In2Te3 [I41md]
functional: PET-OMat-S (machine-learned potential)
atomic volume: 44 Å³ per atom
lab value: In2Te3 (F-43m): volume = 35.18 Å³/atom (diffraction)

PbHfO3 [Ima2], +3% shear strain between [001] and [010]
functional: PBE0
theoretical Eg (direct): 4.062 eV
lab value: unstrained PbHfO3 (perovskite, Pbam): band gap = 3.4 eV (optical measurement)

NbOs3 [Pm-3m]
functional: PET-OMat-S (machine-learned potential)
isotropic shear modulus μ (Hill approximation): 153.6 GPa
VRH Young's modulus: 393.3 GPa
c11: 444.2 GPa
c12: 225.6 GPa
c44: 192.9 GPa
Poisson's ratio from the Hill-averaged bulk and shear moduli: 0.280

Ba2TiOS3 [Immm]
functional: DFT-r2SCAN
speed of sound (shear waves, polycrystal): 2.810 km s⁻¹
Debye temperature derived from elastic moduli: 329.9 K

Ni3Cu5 [P4mm], [110] axis strained uniaxially by +2%
functional: DFT (LDA)
theoretical electronic band gap: 0.0 eV

Rb2AuRhF6 [Fm-3m]
functional: DFT-r2SCAN
formation energy per atom: -2.1 eV per atom

KVHFBr2 [Pmmm], on the lattice of KVHFCl2
functional: DFT-PBEsol
net magnetic moment μ: 0.3 Bohr magnetons per atom

MgIn2SnN4 [I-42m]
functional: DFT-PBEsol
c13: 113.0 GPa
c33: 169.7 GPa
c44: 87.23 GPa
Poisson's ratio from the Hill-averaged bulk and shear moduli: 0.314
aggregate compressional wave velocity VP: 5.834 km s⁻¹
speed of sound (shear waves, polycrystal): 3.036 km s⁻¹

C4F12O5Sb2 [C2/c], 3 GPa
functional: HSE06+D3(BJ)
lowest Γ-point phonon frequency excluding acoustic modes (imaginary reported as negative): 36.75 1/cm

Mg3Hg3Se5Te [P3m1]
functional: SG4
isotropic shear modulus μ (Hill approximation): 12.88 GPa
VRH Young's modulus: 35.36 GPa
c11: 69.96 GPa
c12: 39.53 GPa
c13: 32.77 GPa
c33: 68.48 GPa

MnO [P6_3mc], lattice parameters set to CdO values
functional: DFT-PBEsol
R(589 nm): 12.32 %
n(589 nm): 1.977
extinction coefficient κ (λ = 589 nm): 0.396
n(193 nm): 1.421
extinction coefficient κ (λ = 193 nm): 1.747
lab value: unstrained MnO (Fm-3m): refractive index = 2.18 (at 589 nm)

CdCu2I4 [I-42m]
functional: GFN1-xTB (tight binding)
atomic volume: 33 Å³ per atom